{"formula": "CuO9P3", "sg": "Cc", "xc": "r²SCAN", "ΔHf [eV per atom]": -1.92}
{"formula": "C4Ni3O12Sr", "sg": "R32", "xc": "r2SCAN+U", "shear modulus μ [GPa]": 41.2, "elastic modulus [GPa]": 111, "transverse contraction ratio": 0.35, "calculated density [g cm⁻³]": 4.07, "hydrostatic bulk modulus [GPa]": 116, "elastic anisotropy (universal index)": 1.7}
{"formula": "Ba2PdCuBi2", "sg": "P-6m2", "xc": "r2SCAN+rVV10", "modulus of the palladium nuclear quadrupole coupling e²Qq/h [MHz]": 75.3, "highest ν_NQR(Pd) [MHz]": 22.6, "main component Vzz of the EFG tensor at Cu [×10²¹ V/m²]": 5.25, "asymmetry parameter of the electric field gradient at Cu": 0.00, "modulus of the copper nuclear quadrupole coupling e²Qq/h [MHz]": 27.9, "highest ν_NQR(Cu) [MHz]": 14.0}
{"formula": "Cl5CsMgZn", "sg": "C2/c", "xc": "HSE", "calculated VBM–CBM gap [eV]": 5.85}
{"formula": "C2CaLi2O6", "sg": "R-3", "xc": "r2SCAN+rVV10 shifted to the HSE06 gap", "no(589 nm)": 1.67, "refractive index n in the crystallographic c direction at λ = 589 nm": 1.51}
{"formula": "GeNi3Y2", "sg": "R-3m", "xc": "r²SCAN", "plasma frequency ωp [eV]": 4.32, "RMS Fermi velocity [×10⁵ m/s]": 4.53, "ρλ [×10⁻¹⁶ Ω m²]": 12.5, "plasma frequency along the direction where it is lowest [eV]": 3.79, "maximum Drude plasma frequency [eV]": 5.21, "figure of merit ρλ along the optimal transport axis [×10⁻¹⁶ Ω m²]": 9.47}
{"formula": "Li5BrCl4", "sg": "C2/m", "xc": "HSE", "calculated VBM–CBM gap [eV]": 6.81}
{"formula": "Cr3C2", "sg": "Pnma", "xc": "r²SCAN", "d ln μ/d ln V of the magnetic moment μ": 3.98, "hydrostatic bulk modulus [GPa]": 238, "measured": "bulk modulus 319 GPa (polycrystal, ultrasonic interferometry)"}
{"formula": "AgCu2F9K3", "sg": "P-1", "xc": "r2SCAN+U", "Bader volume averaged over K sites [Å3]": 18.5, "Bader volume averaged over Ag sites [Å3]": 14.6, "Bader volume averaged over Cu sites [Å3]": 8.4, "Bader volume averaged over F sites [Å3]": 13.9}
{"formula": "Ba2PtIn", "sg": "Cm", "xc": "r2SCAN+rVV10", "Ba 5p electron count per atom (filled states)": 6.0, "centre of gravity of the occupied Ba 5p states with respect to the Fermi energy [eV]": -14.17, "Pt 5d electron count per atom (filled states)": 9.3, "centre of gravity of the occupied Pt 5d states with respect to the Fermi energy [eV]": -2.95, "In 5s electron count per atom (filled states)": 1.6, "centre of gravity of the occupied In 5s states with respect to the Fermi energy [eV]": -5.52}
{"formula": "F7KTi2", "sg": "P2/m", "xc": "r2SCAN+U", "B/G ratio": 2.18, "vl [km/s]": 6.39, "shear wave velocity [km/s]": 3.41, "average speed of sound [km/s]": 3.81, "TD [K]": 479, "minimum lattice thermal conductivity [W/mK]": 1.3}
{"formula": "Cl6LiRuTl", "sg": "P312", "xc": "HSE", "calculated VBM–CBM gap [eV]": 1.48}